Compound, Symmetry, System, observed, Method, Remark, Average volume per atom [Å³/atom]
Pb2Cd3SSe4, "Imm2, no. 44", -, -, PBEsol, -, 26.1
BiTe3, "P4/mmm, no. 123", -, -, PBEsol, -, 32.0
chalcopyrite CuInSe2, "I-42d, no. 122", -, volume 24.29 Å³/atom (diffraction), PBEsol, -, 24.1
A15 V3Ge, Pm-3n, -1.2% uniaxial strain along [110], unstrained V3Ge (Pm-3n): volume 13.55 Å³/atom (diffraction), PBEsol, -, 13.0
3R-MoSe2, -, +1.5% strain applied along the [1-100] axis, -, GFN1-xTB (tight binding), -, 20.4
delafossite CuAlO2, R-3m, +0.8% uniaxial strain along [11-20], unstrained CuAlO2 (R-3m): volume 10.04 Å³/atom (diffraction), PBEsol, -, 10.0
LaPdP, "I4_1md, no. 109", -, -, optB88-vdW, -, 21.6
ordered W0.5Mo1.5Ta0.5Nb0.5, "Cmm2, no. 35", -, -, r2SCAN+rVV10, -, 16.2
fcc Ag, -, -, volume 17.06 Å³/atom (diffraction), AM05, -, 16.6
Nb2Au, "P-1, no. 2", -, -, HSE06, -, 17.7
Ni3O4, "Cmmm, no. 65", -, -, HSE06, not the ground state; doubtful: it relaxed to a cell whose proportions differ from the given one's by over 8%, 9.5
TiCo5, "Cmmm, no. 65", -, -, SevenNet-0 (machine-learned potential), -, 11.3
La2SrIn, "P4/mmm, no. 123", -, -, r²SCAN, -, 36.6
ordered HgS0.5Se0.5, "P-4m2, no. 115", -, -, PBEsol, -, 27.1
1T-SnSe2, -, -, volume 25.73 Å³/atom (diffraction), CHGNet 0.3.0+D3(BJ) (machine-learned potential), doubtful: it relaxed to a cell whose proportions differ from the given one's by over 8%, 24.5
Cd2Zn4S5Se, "R3m, no. 160", -, -, HSE06, -, 22.3
monoclinic Ga2O3, -, -1.5% equibiaxial strain in (010), "unstrained Ga2O3 (C2/m): volume 10.44 Å³/atom (273 K, diffraction)", vdW-DF-cx, -, 10.6
PtPd2, "P-3m1, no. 164", +3% equibiaxial strain in (0001), -, PBEsol, -, 15.1
K3P, "P6_3/mmc, no. 194", -, -, BLYP, -, 37.8
Ba2Cu2STeSe, "Cm, no. 8", -, -, r²SCAN, -, 26.1
SrLaNaSSe2, "Cmcm, no. 63", -, -, PET-OMat-S (machine-learned potential), -, 27.9
HfSnO4, I-4m2, -, -, r²SCAN, -, 13.9
8H-SiC, -, pressurized to 2 GPa, "SiC (8-layer polytype, P63mc) at ambient pressure: volume 10.34 Å³/atom (diffraction)", MEAM (force field), -, 10.3
BaCaCu, P4/nmm, -, -, r2SCAN+SOC, -, 33.8